First-principles data

r2SCAN meta-GGA run on LaNiRhP2 in P4/nmm finished: cell volume per atom = 16.4 Å3/atom
r2SCAN+rVV10 run on Np3ScCs4S8 in R-3m finished: cell volume per atom = 29.1 Å3/atom
r2SCAN meta-GGA run on Cd2SrGe2 in I4/mmm finished: cell volume per atom = 23.9 Å3/atom; vs observed: volume = 24.18 Å³/atom (diffraction)
r2SCAN meta-GGA run on TaMnIrPt in Pmmm finished: cell volume per atom = 14.9 Å3/atom
r2SCAN meta-GGA run on Ca2Au2Zn15 in R-3m finished: cell volume per atom = 16.1 Å3/atom
r2SCAN+rVV10 run on C12H2F8N2 in P21/c finished: cell volume per atom = 10.9 Å3/atom; vs observed: volume = 11.49 Å³/atom (103 K, diffraction)
r2SCAN meta-GGA run on VTi5C4 in C2/m finished: cell volume per atom = 11.7 Å3/atom
r2SCAN+rVV10 run on Cs2Sc2UTe6 in C2/m finished: cell volume per atom = 39.3 Å3/atom
r2SCAN meta-GGA run on RuFeNb6 in I4/mmm finished: cell volume per atom = 16.7 Å3/atom
r2SCAN+rVV10 run on In3Tl2KCl6 in C2/m finished: cell volume per atom = 31.6 Å3/atom
r2SCAN+U run on Ag3CuPd3O8 in C2/m finished: cell volume per atom = 13.7 Å3/atom
r2SCAN meta-GGA run on Ta3B2As in P63/mmc finished: cell volume per atom = 13.8 Å3/atom
r2SCAN+U+rVV10 run on UFeI6 in C2/m finished: cell volume per atom = 39.9 Å3/atom
r2SCAN+rVV10 run on CsYTe4 in P4/nbm finished: cell volume per atom = 36.8 Å3/atom
r2SCAN meta-GGA run on PuNiRbS3 in Cmcm finished: cell volume per atom = 24.8 Å3/atom
r2SCAN meta-GGA run on Mg3Pd2Sn in Cmmm finished: cell volume per atom = 17.7 Å3/atom